| crystal | symmetry | system | theory | remark | result | experimental value |
|---|---|---|---|---|---|---|
| ordered In0.125Ga0.625Sc0.25N | P-42m, no. 111 | - | r2SCAN meta-GGA | doubtful | reciprocal of the direction-averaged inverse hole effective mass 3.021 m₀ | - |
| intermetallic Pr3Ni4Pb4 | Immm, no. 71 | - | DFT (PBE) | - | a-axis length 4.642 Å; b-axis lattice constant 7.163 Å; length of lattice vector c 14.91 Å | - |
| Fe2PtNi | P2/m | -1.5% uniaxial strain along [010] | WC | - | magnetization M 1.6 μB per atom | - |
| NaLiV2O6 | C2/c | +2% biaxial strain in the (001) plane | DFT (PBEsol) | - | a-axis length 10.21 Å; b-axis lattice constant 10.24 Å; length of lattice vector c 5.752 Å; crystal density 2.722 g/cc; mean NN distance 1.781 Å; minimum first-shell coordination distance d_min of V 1.651 Å | NaLiV2O6 (C2/c): a = 10.184, b = 9.067, c = 5.832 Å (X-ray diffraction, on the paper's own axes) |
| CsCl-type RuAl | - | - | PET-MAD-S 1.6 (machine-learned potential) | - | volume per atom 13 Å³ per atom | volume = 13.39 Å³/atom (diffraction) |
| ordered GeS0.125Se0.875 | Pm, no. 6 | - | HSE06 hybrid DFT | - | calculated bandgap energy 1.2 eV | - |
| ZrRuN2 (zirconium ruthenium nitride) | P-3m1, no. 164 | - | r2SCAN meta-GGA | - | ΔH_f -0.5 eV per atom | - |
| GeNi2O4 | I-42m, no. 121 | - | AM05 | - | ΔH_f -0.8 eV per atom | - |
| intermetallic Ni3Sn2Bi2 | Cm, no. 8 | (010) plane strained biaxially by -3% | DFT-LDA | - | calculated bandgap energy 0.0 eV | - |
| GdPtSn2 | P4/mmm | - | MACE-MPA-0 (machine-learned potential) | - | ΔH_f -0.6 eV per atom | - |
| SnZn3Se3Te | Pm | - | rVV10 | - | average of the 3 shortest interatomic distances from the Zn site 2.538 Å | - |
| W2Al5N7 (tungsten aluminum nitride) | P-6m2, no. 187 | cell parameters taken from W2Mo5N7 | r2SCAN meta-GGA | - | mean NN distance 2.129 Å; average of the 6 shortest interatomic distances from the Al site 2.220 Å | - |